First-principles data

crystal, symmetry, expt., method, remark, B0 [GPa]
TaW7, I4/mmm, -, r2SCAN, -, 305
LaFeCN, P4/nmm, -, PET-OMat-S (machine-learned potential), -, 168
Cu3Au-type VPt3, -, -, SOGGA, -, 285
Cd2NiC10N4O8H14Cl4, P-1, -, HSE06, -, 17
CsPbSb, P63mc, -, PBEsol, -, 20
ZnTe, P6422, ZnTe (F-43m): bulk modulus 51 GPa, Stillinger-Weber (force field), doubtful: it relaxed to a cell whose proportions differ from the given one's by over 8%, 65
Y2CrRu2, Immm, -, r2SCAN, -, 129
Bi3SbSe3, P21/m, -, PET-OMAD-S (machine-learned potential), -, 25
Rb4CsH5, R-3m, -, SevenNet-0 (machine-learned potential), -, 15
MgCdHg2Te4, I-42m, -, r2SCAN, -, 39
MoS2, C2/m, "MoS2 (P63/mmc): bulk modulus 53.4 GPa (powder, energy-dispersive synchrotron XRD in a diamond anvil cell)", r2SCAN+rVV10, -, 55
Cs2K2ZnBi2, R-3m, -, PBEsol, -, 11